Calculated properties

Pt₃Ru₂IrO₁₂ [Cmmm]
functional: r²SCAN
ΔEf: -0.87 eV/atom

RbSb [P2₁/c]
functional: r²SCAN+rVV10
ΔEf: -0.57 eV/atom
experiment: RbSb (P212121): formation enthalpy = -100 kJ/mol (298.15 K, National Bureau of Standards selected value)

CsKMnAs₂O₆ [P2₁]
functional: r²SCAN+U
ΔEf: -1.83 eV/atom

Tl₁₃Sb₅O₂ [P-1]
functional: r²SCAN+rVV10
ΔEf: -0.26 eV/atom

CsK7Si8 [Pa-3]
functional: r²SCAN+rVV10
ΔEf: -0.11 eV/atom

MgZn₂Te₃ [Cc]
functional: HSEsol
ΔEf: -0.72 eV/atom

Pt₂In₃ [P-3m1]
functional: r²SCAN
ΔEf: -0.60 eV/atom

Al₂Te₃ [P4₂/mnm]
functional: r²SCAN
ΔEf: -0.51 eV/atom
experiment: Al2Te3 (phase not stated): formation enthalpy = -78 kcal/mol (298 K, combustion microbomb calorimetry)